SevenNet-l3i5 (machine-learned potential) predicts that YTaO4 (P-4m2, #115) (under 2.5 GPa) has a V/N of 11.4 Å³ per atom. In the lab, YTaO4 (P2/c) at ambient pressure shows a volume of 12.25 Å³/atom (diffraction). r²SCAN+rVV10 predicts that SnSeTe (P6_3mc, #186) has a V/N of 27.9 Å³ per atom.